Calculated properties

cubic perovskite cesium germanium bromide by r²SCAN -> volume 34.3 Å³/atom
3R-CuRhO<sub>2</sub>, +0.8% uniaxial strain along [1-100] by r²SCAN -> mean transverse strain -0.220 %
hexagonal potassium antimonide by GGA-PBEsol -> lowest optical phonon at the zone centre (negative if imaginary) 37.05 cm⁻¹
Pb2SbI (P3m1) by GGA-PBE -> elastic constant C11 33.27 GPa, elastic constant C12 14.63 GPa, elastic constant C13 14.03 GPa, elastic constant C33 23.26 GPa, elastic constant C44 -1.90 GPa
RuCoSi<sub>4</sub> (R-3m), at 10 GPa by GGA-PBE -> volume 13.3 Å³/atom
SnCd<sub>2</sub>Se<sub>2</sub>Te (P3m1), at 3 GPa by GGA-PBEsol -> volume 24.0 Å³/atom
FeCoNi<sub>2</sub> (Pmmm), -3% biaxial strain in the (001) plane by GGA-PBEsol -> lattice constant a 2.367 Å, lattice constant b 3.443 Å, lattice constant c 4.993 Å, density 9.472 g/cm³, mean distance to the nearest neighbour 2.367 Å, shortest distance from Ni to its first shell of neighbours 2.367 Å
LiBiHf2O6 (I-42m) by GGA-PBEsol -> mean electron effective mass 0.46 m_e
Ti<sub>3</sub>MoN<sub>2</sub> (Imm2), -1% biaxial strain in the (100) plane by r²SCAN -> volume 12.3 Å³/atom
La2PdCuSb4 (P-4m2), +3% biaxial strain in the (001) plane by GGA-PBEsol -> strain normal to the (001) plane -3.143 %
zirconium silicate (P2) by MACE-MPA-0 (machine-learned potential) -> volume 19.4 Å³/atom; vs observed: ZrSiO4 (I41/amd): volume 10.99 Å³/atom (diffraction)
GaAlSb<sub>2</sub> (P3m1) by LDA -> computed smallest direct gap 0.232 eV
Al<sub>3</sub>As<sub>2</sub>Sb (Cm) by GGA-PBE -> volume 25.7 Å³/atom
Bi<sub>2</sub>CuSn (Pm) by PET-MAD-S 1.6 (machine-learned potential) (remark: without LO-TO splitting) -> highest zone-center phonon frequency 148 cm-1
ScZnInO<sub>4</sub> (R3m), +0.75% biaxial strain in the (11-20) plane by GGA-PBEsol -> volume 12.7 Å³/atom
Sc<sub>2</sub>MoN<sub>2</sub>O<sub>2</sub> (P-6m2), at 2.5 GPa by PBE+U -> net magnetic moment 0.09 μB/atom
C15 HfW<sub>2</sub>, +2% uniaxial strain along [111] by GGA-PBE -> lattice constant a 7.640 Å, density 16.27 g/cm³, mean distance to the nearest neighbour 2.841 Å, shortest distance from Hf to its first shell of neighbours 3.143 Å, longest distance from Hf to its first shell of neighbours 3.362 Å, mean transverse strain -0.567 %; vs observed: unstrained HfW2 (Fd-3m): a = 7.591 Å (diffraction); unstrained HfW2 (Fd-3m): density 16.8 g/cm³ (approximate)
Ag<sub>5</sub>Ti<sub>2</sub>F<sub>13</sub> (C2/m), +1% biaxial strain in the (001) plane by RPBE (remark: doubtful) -> hole mass (harmonic mean over directions) 4.591 m_e
Sn<sub>3</sub>Si<sub>4</sub>C<sub>5</sub>Ge<sub>2</sub> (Cm), -0.8% biaxial strain in the (001) plane by GGA-PBEsol -> lattice constant a 13.15 Å, lattice constant b 3.144 Å, lattice constant c 10.11 Å, density 5.360 g/cm³, mean distance to the nearest neighbour 2.034 Å, shortest distance from C to its first shell of neighbours 1.827 Å
cesium lead iodide dibromide (P4/mmm) by LDA -> volume 41.2 Å³/atom
FeNbAs<sub>2</sub>Cl<sub>2</sub> (P-6m2), +2% biaxial strain in the (0001) plane by vdW-DF-cx -> net magnetic moment 0.07 μB/atom
Rb2GeS3 (C2/m), +4.5% biaxial strain in the (001) plane by AM05 -> energy relative to the unstrained cell 10.40 meV/atom, mean in-plane stress, positive in tension 1.019 GPa
Al<sub>4</sub>TeSe<sub>2</sub>S (P3m1) by r2SCAN+D3(BJ) -> computed smallest direct gap 1.859 eV
In<sub>3</sub>GaTe<sub>4</sub> (P3m1), on the lattice of In3GaSe4 by LDA -> computed band gap 0.00 eV